Simulation summary

When Sc3SeS2 (Immm, No. 71) (compare: mixture) is calculated with GGA-PBEsol, the DFT energy gap at the PBEsol level is 0.00 eV.
When YNiGe3 (Cmmm, No. 65) (compare: mixture) is calculated with GGA-PBEsol, the DFT energy gap at the PBEsol level is 0.00 eV. In experiments on it, the band gap is 0 eV (a metal, no gap).
We ran GGA-PBEsol on Ni4Sb3Te5 (R3, No. 146) (compare: mixture) and found that its DFT energy gap at the PBEsol level is 0.00 eV.